{"formula": "ordered Mg₀.₇₅Hg₀.₂₅Se", "sg": "P-43m", "xc": "r2SCAN", "directionally averaged hole effective mass (harmonic mean) [m_0]": 0.427, "highest Γ-point phonon frequency of the simulation cell [cm⁻¹]": 298.6, "enthalpy of mixing ΔH_mix from the F-43m end members MgSe and HgSe [meV atom⁻¹]": 6.796}
{"formula": "K2CN2", "sg": "C2/m", "xc": "r2SCAN", "minimum optical phonon frequency ω_min at the Γ point (imaginary modes negative) [cm⁻¹]": 85.27}
{"formula": "CaNiS2", "sg": "Cmcm", "xc": "r2SCAN", "calculated bandgap energy [eV]": 0.00}
{"formula": "RbCdAs", "sg": "P4/nmm", "xc": "r2SCAN", "ΔEf [eV per atom]": -0.54}
{"formula": "ScPt2Ga", "sg": "P4/mmm", "xc": "TM", "density of states within about 0.2 eV of the Fermi energy [states/eV per atom]": 0.345, "average band velocity magnitude at EF [10⁵ m/s]": 6.811}
{"formula": "ordered Ga₀.₂₅Al₀.₂₅In₀.₅P₀.₂₅As₀.₇₅", "sg": "Pmm2", "xc": "r2SCAN", "mean atomic volume [Å3/atom]": 24.8}
{"formula": "Li₆SbO₅I", "sg": "F-43m", "case": "with the lattice vectors of Li₆PO₅I", "xc": "r2SCAN", "minimum optical phonon frequency ω_min at the Γ point (imaginary modes negative) [cm⁻¹]": 89.83, "mean electronic dielectric constant ε∞": 3.464, "static refractive index n(0) averaged over directions": 1.861, "double refraction (ne − no)": 0.000}
{"formula": "ordered SnPbS₀.₅SeTe₀.₅", "sg": "Pmm2", "xc": "rev-vdW-DF2", "ΔEf [eV per atom]": -0.50}
{"formula": "MgBi2O6", "sg": "C2/m", "xc": "r2SCAN", "ΔEf [eV per atom]": -1.20}
{"formula": "Ti₃NbAl₄", "sg": "Pm", "xc": "PET-OMAD-S (machine-learned potential)", "transverse wave speed cT in a polycrystalline solid [km/s]": 3.917, "Debye temperature from elastic wave velocities [K]": 514.0}
{"formula": "IrAl₃", "sg": "P-3m1", "xc": "r2SCAN", "remark": "doubtful", "average band velocity magnitude at EF [10⁵ m/s]": 5.731}
{"formula": "LaRuNAs", "sg": "P4/nmm", "xc": "PBEsol", "minimum optical phonon frequency ω_min at the Γ point (imaginary modes negative) [cm⁻¹]": 84.51}
{"formula": "MgAl₃", "sg": "Fmmm", "xc": "HSE12", "density of states within about 0.4 eV of the Fermi energy [states/eV per atom]": 0.320}
{"formula": "GdBr₂I", "sg": "Cmcm", "xc": "HSE06", "largest on-site spin moment [Bohr magnetons]": 6.876}
{"formula": "CaMg₂Pt₃", "sg": "P4/mmm", "case": "with the lattice vectors of CaMg₂Au₃", "xc": "PBEsol", "minimum optical phonon frequency ω_min at the Γ point (imaginary modes negative) [cm⁻¹]": 53.96}
{"formula": "SrMgPdGe₂", "sg": "I-4m2", "xc": "HSE03", "remark": "without LO-TO splitting", "highest Γ-point phonon frequency [cm⁻¹]": 278}
{"formula": "BaZnAl₃", "sg": "I4mm", "xc": "HSE06", "elastic constant C33 [GPa]": 92.84, "elastic constant C44 [GPa]": 54.40, "ν_VRH": 0.182, "polycrystalline longitudinal elastic wave velocity vl [km/s]": 5.186, "transverse wave speed cT in a polycrystalline solid [km/s]": 3.234, "Debye temperature from elastic wave velocities [K]": 374.2}
{"formula": "Ga₄Al₃As₃Sb₄", "sg": "R3m", "xc": "SOGGA11", "remark": "without LO-TO splitting", "highest Γ-point phonon frequency [cm⁻¹]": 373}
{"formula": "B₄CO₄", "sg": "I-4", "case": "at 10 GPa", "xc": "PBEsol", "remark": "without LO-TO splitting", "highest Γ-point phonon frequency [cm⁻¹]": 1204}
{"formula": "MgSeO₄", "sg": "Pmn2₁", "xc": "MN12-SX", "calculated bandgap energy [eV]": 5.63}
{"formula": "Sc₂SbS", "sg": "R3m", "xc": "PET-MAD-S 1.6 (machine-learned potential)", "ΔEf [eV per atom]": -1.43}
{"formula": "CdCN₂", "sg": "R-3m", "case": "biaxially strained by +1.6% in the (11-20) plane, cell otherwise fixed", "xc": "LDA", "calculated bandgap energy [eV]": 2.09}
{"formula": "NaLiSnF6", "sg": "P312", "xc": "PBEsol", "electron band mass [m_0]": 0.72}
{"formula": "MgY₂O₄", "sg": "Fd-3m", "xc": "OFR2", "mean atomic volume [Å3/atom]": 14.1}
{"formula": "β-CuCNS", "sg": "P6₃mc", "xc": "HSE06+BSE", "BSE refractive index at 589 nm": 2.386}
{"formula": "LaMgNi₂Ga₂", "sg": "P-3m1", "xc": "MS-PBEl", "density of states within about 0.2 eV of the Fermi energy [states/eV per atom]": 0.597}
{"formula": "chalcopyrite AgGaSe₂", "sg": "I-42d", "xc": "GLLB-SC", "calculated bandgap energy [eV]": 1.11, "expt.": "band gap 1.83 eV"}
{"formula": "AgInZrSe₃", "sg": "P2₁/m", "xc": "PBEsol", "minimum optical phonon frequency ω_min at the Γ point (imaginary modes negative) [cm⁻¹]": 35.62}
{"formula": "VAs", "sg": "I4₁md", "xc": "PBEsol", "remark": "without LO-TO splitting", "highest Γ-point phonon frequency [cm⁻¹]": 314}
{"formula": "MnFe2ZnN", "sg": "P4/mmm", "case": "+2% biaxial strain in the (110) plane", "xc": "PET-OMat-S (machine-learned potential)", "energy relative to the unstrained structure [meV atom⁻¹]": 4.821, "mean in-plane stress σ∥ (positive = tensile) [GPa]": 3.410}
{"formula": "Ni₃AgAu₂In₆", "sg": "R-3", "case": "+3% (0001) biaxial strain", "xc": "r2SCAN+SOC", "mean atomic volume [Å3/atom]": 20.4}
{"formula": "Na₂Fe₂OTe₂", "sg": "I4/mmm", "xc": "LDA", "total magnetic moment per atom [μ_B/atom]": 1.10}